First-principles data

Formula; Space group; Case; Theory; Remark; Calculated smallest direct gap [eV]; experiment
LiAgGeO3; No. 25; uniaxial strain ∥ [001]: +1%; GLLB-SC; -; 2.472; -
ordered ZnS0.875Se0.125; No. 156; at 15 GPa; HSE06@PBE; -; 3.397; -
SnSi2O6; No. 5; uniaxial strain ∥ [100]: -1.5%; DFT-HSE06; -; 5.457; -
2H-silicon carbide; -; (10-10)-plane biaxial strain: +1.6%, cell clamped out of plane; GFN1-xTB (tight binding); -; 4.101; unstrained SiC (3C, F-43m): smallest direct gap 6.0 eV (298 K)
mercuric sulfate; No. 216; at 6 GPa; PBE+SOC; -; 2.968; -
FeSi-type RuSi; P213; -; HSE06@PBE; doubtful: the step to a band edge, which was taken from another method's bands, may not hold here; 0.419; band gap 0.26 eV (electrical transport)
AlB5N6; No. 38; -; r2SCAN+rVV10; -; 3.344; -
potassium hexachlorotellurate; No. 225; at 1 GPa; HSEsol; -; 3.341; -
MoSSe; -; 2D slab, under an in-plane biaxial strain of +2%; PBE0@PBE; -; 2.486; -
beryllium sulfide; No. 194; -; GW (G0W0@PBE); -; 4.442; -
fluorite-type magnesium fluoride; -; uniaxial strain ∥ [110]: -3%; vdW-DF-cx; -; 6.835; unstrained MgF2 (P42/mnm): band gap 12.0 eV
K3NaCr2O8; P-3m1; -3% uniaxial strain along [0001], other dimensions held; DFT-HSE06; -; 4.297; -